Simulation summary

| Compound | Symmetry | Case | Functional | Remark | IP [eV] | measured |
|---|---|---|---|---|---|---|
| Ge<sub>2</sub>S<sub>3</sub>Se | Cm, No. 8 | (40-1) surface, S-terminated, with S beneath, from the bulk band edges | r2SCAN+rVV10 | - | 6.60 | - |
| Al<sub>2</sub>B<sub>2</sub>BaO<sub>7</sub> | R32, No. 155 | (10-14) surface, AlO-terminated, with O beneath, from the bulk band edges | HSE06 | - | 7.29 | - |
| Ca<sub>2</sub>Ge | Pnma, No. 62 | (001) surface, Ca-terminated, with Ge beneath, from the bulk band edges | r²SCAN | - | 2.61 | - |
| Ag2ZnSiO4 | I-4 | (100) surface, ending in O over O and Ag2ZnSi, from the bulk band edges | HSE06 | - | 7.52 | - |
| NdFe3(BO3)4 | R32 | (10-11) surface, ending in O over O and B, from the bulk band edges | HSE06 | 4f levels left out | 7.74 | - |
| TaSbO4 | Pnna | (010) surface, ending in half a plane of Sb over O, from the bulk band edges | HSE06 | - | 5.94 | - |
| Ge<sub>4</sub>S<sub>6</sub>Si | Cc, No. 9 | (100) surface, S-terminated, with Ge beneath, from the bulk band edges | HSE06 | - | 5.92 | - |
| Sr2MnMoO6 | I4/m | (101) surface, ending in half a plane of Mn over O, from the bulk band edges | r2SCAN+U | - | 3.11 | - |
| CuGaSe<sub>4</sub>Si | I-4, No. 82 | (110) surface, terminated by a half layer of SiSe<sub>2</sub>, with CuGaSe<sub>2</sub> beneath, from the bulk band edges | r²SCAN | - | 5.97 | - |
| CCaN<sub>2</sub> | Pnma, No. 62 | (100) surface, N-terminated, with C beneath, from the bulk band edges | r²SCAN | - | 5.53 | - |
| CuKSe<sub>3</sub>Zr | Cmcm, No. 63 | (011) surface, Cu-terminated, with 2 Se beneath, from the bulk band edges | r²SCAN | - | 4.83 | - |
| Eu<sub>2</sub>H<sub>4</sub>Pd | Pnma, No. 62 | (001) surface, Eu-terminated, with 2 H beneath, from the bulk band edges | HSE06 | - | 2.57 | - |
| C<sub>6</sub>H<sub>6</sub>CdN<sub>10</sub>O<sub>2</sub>S | P-1, No. 2 | (102) surface, N-terminated, with C<sub>2</sub>H<sub>2</sub>N beneath, from the bulk band edges | HSE06 | - | 6.93 | - |
| high-temperature Ge<sub>3</sub>Ru<sub>2</sub> | - | (001) surface, terminated by a half layer of RuGe<sub>2</sub>, with Ru beneath, from the bulk band edges | HSE06 | - | 4.44 | - |
| Au<sub>2</sub>F<sub>19</sub>Sb<sub>3</sub>Xe<sub>2</sub> | P-1, No. 2 | (11-1) surface, F-terminated, with F and F beneath, from the bulk band edges | HSE06 | - | 8.70 | - |
| full-Heusler Fe2NbAl | Fm-3m | (100) surface, ending in half a plane of Fe over NbAl, from the bulk band edges | r²SCAN | - | 4.16 | - |
| α-BaO<sub>8</sub>P<sub>2</sub>Zr | C2/m, No. 12 | (001) surface, terminated by a half layer of Ba, with O beneath, from the bulk band edges | r²SCAN | - | 4.67 | - |
| Cu<sub>2</sub>Mn<sub>3</sub>NiO<sub>8</sub> | R-3m, No. 166 | (01-12) surface, Cu-terminated, with Mn<sub>2</sub>O<sub>4</sub> beneath, from the bulk band edges | r²SCAN | - | 4.88 | - |
| orthorhombic CaO<sub>3</sub>Sn | - | (100) surface, terminated by 2 O, with Ca beneath, from the bulk band edges | r²SCAN | - | 7.27 | CaO3Sn (Pnma): ionisation energy = 8.207 eV (film, 17 nm, in situ UPS) |
| B<sub>2</sub>CsNbO<sub>6</sub> | Pmn2<sub>1</sub>, No. 31 | (010) surface, O-terminated, with Cs and Nb beneath, from the bulk band edges | HSE06 | - | 6.84 | - |
| HgMg<sub>3</sub>Se<sub>4</sub> | Pmn2<sub>1</sub>, No. 31 | (010) surface, MgHgSe<sub>2</sub>-terminated, with Mg<sub>2</sub>Se<sub>2</sub> beneath, from the bulk band edges | r2SCAN+rVV10 | - | 6.45 | - |
| BaO<sub>4</sub>Sr<sub>2</sub>Zn | Cmcm, No. 63 | (100) surface, BaO4Sr2Zn-terminated, with BaO4Sr2Zn beneath, from the bulk band edges | HSE06 | - | 4.60 | - |
| MgF2 | Pa-3 | (111) surface, ending in 3 F over Mg4F2, from the bulk band edges | HSE06 | - | 11.04 | - |
| AsAuBaSr | F-43m, No. 216 | (111) surface, terminated by a half layer of Au, with Ba beneath, from the bulk band edges | HSE06 | - | 2.99 | - |